Task: estimate the DFT (PBEsol) result for Hg5Sn3 (space group P4/mmm, tetragonal).
Answer: formation energy per atom 0.02 eV atom⁻¹

Task: estimate the rev-vdW-DF2 result for In2AlGaSe6 (space group R3m, rhombohedral).
Answer: electron effective mass 0.10 m_e

Q: What does HSE06 hybrid DFT give for alpha-SnSe (space group Pnma) (-1.5% uniaxial strain along [001])?
A: The calculated bandgap is 1.14 eV.
When unstrained SnSe (orthorhombic GeS type, Pnma) is measured, the band gap is 0.9 eV.

Q: What does r²SCAN+SOC give for Pt6GaGe (space group I-42m, tetragonal) (under biaxial strain of +0.8% in the (001) plane)?
A: The average DOS within approximately ±0.2 eV of the Fermi level is 0.531 states/eV per atom.

Q: What does r2SCAN meta-GGA give for Na2LiRhH6 (space group P-3m1)?
A: The GH is 14.17 GPa, the Young's modulus (Voigt–Reuss–Hill average) is 34.62 GPa, the elastic stiffness c11 is 53.59 GPa, the elastic stiffness c12 is 10.58 GPa and the elastic stiffness c13 is -2.42 GPa.

Task: estimate the PET-OMat-S (machine-learned potential) result for In3AlP2Sb2 (space group Amm2, orthorhombic).
Answer: average volume per atom 29.5 Å^3/atom

Task: estimate the rMS-RPBEl result for TaMn2Ga (space group P4/mmm, tetragonal) (under biaxial strain of +1.2% in the (001) plane).
Answer: magnetic moment per atom 0.49 μB/atom

Task: estimate the r²SCAN+D3(BJ) result for C16H11N3 (space group P-1, triclinic) (under 1 GPa pressure).
Answer: calculated bandgap 1.83 eV